PdCsH₃ (P6₃/mmc, #194) by PBEsol (remark: without LO-TO splitting) => top zone-centre optical mode 1444 cm⁻¹
LaCl2I (R-3m) by rVV10 (remark: without LO-TO splitting) => top zone-centre optical mode 252 cm⁻¹
Ti₃CN₂ (Cm, #8) by PET-OMAD-S (machine-learned potential) (remark: without LO-TO splitting) => top zone-centre optical mode 634 cm⁻¹
W8Al3C (P422) by r2SCAN (remark: without LO-TO splitting) => top zone-centre optical mode 581 cm⁻¹
In₂CdGeSbAs₃ (Cm, #8), uniaxial [010] strain of +1.5% by PBEsol (remark: doubtful: differences from other cells or methods may come from unequal k-meshes, smearings or other settings; without LO-TO splitting) => top zone-centre optical mode 247 cm⁻¹
Ga₂AlNO₇ (Cm, #8) by PBEsol (remark: without LO-TO splitting) => top zone-centre optical mode 1372 cm⁻¹
LiLu2RuO6 (P21/c), -0.8% uniaxial strain along [010] by r2SCAN (remark: without LO-TO splitting) => top zone-centre optical mode 690 cm⁻¹
ordered Ba₀.₅Ca₀.₅N₂ (C2, #5) by r2SCAN (remark: without LO-TO splitting) => top zone-centre optical mode 1610 cm⁻¹
Ba₄GeP (P4/mmm, #123), shear strain of +3.6% between the [110] and [001] directions by PBEsol (remark: without LO-TO splitting) => top zone-centre optical mode 191 cm⁻¹
BiY₆O₁₂ (R-3, #148), uniaxial [0001] strain of -2.4% by PBEsol (remark: without LO-TO splitting) => top zone-centre optical mode 631 cm⁻¹
In2AlAs2Sb (Imm2) by r2SCAN (remark: without LO-TO splitting) => top zone-centre optical mode 333 cm⁻¹
beta-AlAgO₂ by SevenNet-0 (machine-learned potential) (remark: without LO-TO splitting) => top zone-centre optical mode 807 cm⁻¹; vs experiment: AlAgO2 (3-layer polytype, R-3m): highest zone-centre phonon = 711 cm⁻¹ (powder, Raman)
Y₆N₃S₂O (C2/m, #12) by SevenNet-l3i5 (machine-learned potential) (remark: without LO-TO splitting) => top zone-centre optical mode 407 cm⁻¹
PtNb₂Ti (Ama2, #40) by PET-OMAD-S (machine-learned potential) (remark: without LO-TO splitting) => top zone-centre optical mode 295 cm⁻¹
CuIrSr₂N₂ (Pmmm, #47) by optB88-vdW (remark: without LO-TO splitting) => top zone-centre optical mode 867 cm⁻¹
BAl₃P₃Sb (P3m1, #156) by PBEsol (remark: without LO-TO splitting) => top zone-centre optical mode 662 cm⁻¹
Ca₃Sb₂S₄Te₂ (R-3m, #166), +1.5% (0001) biaxial strain by MACE-MPA-0+D3(BJ) (machine-learned potential) (remark: without LO-TO splitting) => top zone-centre optical mode 292 cm⁻¹
Ag₄CaSrS₄ (C2/m, #12), lattice fixed to that of BaCaAg₄S₄ by PBEsol (remark: without LO-TO splitting) => top zone-centre optical mode 257 cm⁻¹
BiMgRb (P4/nmm, #129) by PET-OMat-S (machine-learned potential) (remark: without LO-TO splitting) => top zone-centre optical mode 228 cm⁻¹
RaRbF₆ (Pm-3, #200) by PBEsol (remark: without LO-TO splitting) => top zone-centre optical mode 330 cm⁻¹
Al₅PtTi (P4/mmm, #123) by HSE06 (remark: without LO-TO splitting) => top zone-centre optical mode 345 cm⁻¹
AlZn₂BaGe (Imm2, #44) by PBEsol (remark: without LO-TO splitting) => top zone-centre optical mode 265 cm⁻¹
ZnTe (P6422), +2.25% uniaxial strain along [0001] by PBEsol (remark: without LO-TO splitting) => top zone-centre optical mode 193 cm⁻¹; vs experiment: unstrained ZnTe (zinc blende, F-43m): highest zone-centre phonon = 177 cm⁻¹ (single crystal, 300 K, off-resonance Raman)
PbGa₂Ni₂ (P-3m1, #164) by r2SCAN (remark: without LO-TO splitting) => top zone-centre optical mode 258 cm⁻¹
In3GaP3Bi (Cm) by PBEsol (remark: without LO-TO splitting) => top zone-centre optical mode 333 cm⁻¹
Au₂Rb₅CsBr₄ (C2/m, #12) by r2SCAN (remark: without LO-TO splitting) => top zone-centre optical mode 90 cm⁻¹
SiBiTe3 (R-3) by rVV10 (remark: without LO-TO splitting) => top zone-centre optical mode 463 cm⁻¹
RuCu5 (Cmmm) by r2SCAN (remark: without LO-TO splitting) => top zone-centre optical mode 253 cm⁻¹
AlIn₃As₃Sb (Pmm2, #25), at 2 GPa by PBEsol (remark: without LO-TO splitting) => top zone-centre optical mode 345 cm⁻¹
Au₅W (Cmmm, #65), lattice fixed to that of WIr₅ by HSE06 (remark: without LO-TO splitting) => top zone-centre optical mode 227 cm⁻¹
ordered Mg₀.₆Zn₀.₄Se (C2/m, #12) by r2SCAN (remark: without LO-TO splitting) => top zone-centre optical mode 269 cm⁻¹
PbGe (C2/m, #12), at 2 GPa by r2SCAN (remark: without LO-TO splitting) => top zone-centre optical mode 263 cm⁻¹